First-principles data

crystal	space group	system	method	remark	result	measured
zinc-blende CdTe	F-43m	-1% uniaxial strain along [001]	Stillinger-Weber (force field)	-	E_strain 0.347 meV per atom; applied uniaxial stress (σ > 0 for tension) -0.321 GPa	-
hexagonal KCo2In9	P6/mmm, #191	pressurized to 2 GPa	r2SCAN meta-GGA	-	calculated bandgap 0.00 eV	-
CuAu-ordered InGaP2	P-4m2	-	GGA-PBEsol	doubtful	Voigt-Reuss-Hill Poisson ratio ν_VRH 0.270	-
Pd2NiAg2Cu7	Pmm2	-	EAM (force field)	-	lowest zone-center optical phonon frequency (negative if imaginary) 65.48 cm^-1	-
orthorhombic ordered Ge1.5Si1.5N4	Imm2, #44	ε_biax = +2.25% in the (100) plane, all other strains zero	GGA-PBE	-	effective mass of electrons 0.42 mₑ	-
rhombohedral CuGaF4	R-3m, #166	-	GGA-PBEsol	-	volume 10.8 Å3/atom	-
Ba2Hf2P3Cl3	P-6m2	-	GGA-PBEsol	-	volume 23.8 Å3/atom	-
tetragonal KScF4	I-4m2, #119	-	r2SCAN meta-GGA	-	volume 16.1 Å3/atom	KScF4 (C2/m): volume 16.71 Å³/atom (293 K, diffraction)
tetragonal BaTiO3	P4mm, #99	-	GGA-PBEsol	-	E − E(Amm2) 0.80 meV per atom	-
HfSi3O8	Cmmm	-	GGA-PBE	-	calculated bandgap 3.41 eV	-
cubic Mg3CuO4	Pm-3m, #221	-	MACE-MPA-0 (machine-learned potential)	-	bulk modulus B_0 162 GPa	-
tetragonal BaSnO2S	P4/mmm, #123	pressurized to 2.5 GPa	GGA-PBEsol	-	density of states at the Fermi level 0.110 states/eV per atom	-
tetragonal Sr3HfZrO7	I4mm, #107	-	SevenNet-l3i5 (machine-learned potential)	-	formation enthalpy -3.19 eV atom⁻¹	-
orthorhombic Cu2ZnTiS4	Pmn21, #31	-	GGA-PBE	-	hole eff. mass (directional harmonic avg.) 0.901 mₑ	-
hexagonal SiC	P-6m2, #187	initialized in the WC-type phase	DFT-LDA	doubtful: it includes the strain energy of another functional's geometry	E − E(P-6m2) 706.9 meV per atom	-
Sn3MgO4	-	isolated sheet	GGA-PBEsol	doubtful	ionisation energy 4.73 eV	-
rhombohedral Li2TaNbO6	R3, #146	pressurized to 6 GPa	DFT-LDA	-	volume 9.8 Å3/atom	-
cubic Nb6InSn	Pm-3, #200	-	MACE-MPA-0 (machine-learned potential)	-	modulus of rigidity (Hill average) 61.90 GPa; Young's modulus (Voigt–Reuss–Hill average) 158.8 GPa; C11 203.8 GPa; C12 81.14 GPa; C44 62.30 GPa; Voigt-Reuss-Hill Poisson ratio ν_VRH 0.283	-
rhombohedral EuSrNF	R3m, #160	-	SevenNet-0 (machine-learned potential)	-	C44 26.97 GPa; Voigt-Reuss-Hill Poisson ratio ν_VRH 0.276; polycrystalline longitudinal elastic wave velocity v_l 4.088 km s⁻¹; transverse elastic wave velocity in the polycrystal 2.274 km s⁻¹; Debye temperature derived from elastic moduli 285.3 K	-
monoclinic As2SiWO8	Pm, #6	-	rev-vdW-DF2	-	average of the 4 shortest interatomic distances from the As site 1.954 Å	-
cubic Li2WO4	Fd-3m, #227	-	GGA-PBE	-	calculated smallest direct gap 4.758 eV	-
Li4NiPdAs4	C2/m	+1% biaxial strain in the (001) plane, other dimensions held	GGA-PBEsol	-	average nearest-neighbor distance 2.528 Å; shortest Ni–neighbor distance in the first coordination shell 2.378 Å; longest Ni bond length in the first coordination shell 2.771 Å	-
tetragonal LaOBiS2	-	-	HSE06 hybrid DFT	-	calculated bandgap 1.31 eV	band gap 1.1 eV (layered BiS2-type, ceramic, 300 K, ultraviolet photoemission)
ZnSnO3	R32	-	GGA-PBE	-	hole eff. mass (directional harmonic avg.) 1.729 mₑ	-